Calculated properties

HSEsol predicts that A15 IrNb3 has a Debye temperature θD of 427 K. Experimentally, IrNb3 (Pm-3n) has a Debye temperature of 409 K (A15).
DFT (r2SCAN) gives RbTbSe2 (R-3m) an a-axis length of 4.235 angstrom and a c-axis lattice parameter of 23.865 angstrom. Measurements on it find a = 4.22, c = 23.631 Å (153 K, X-ray diffraction).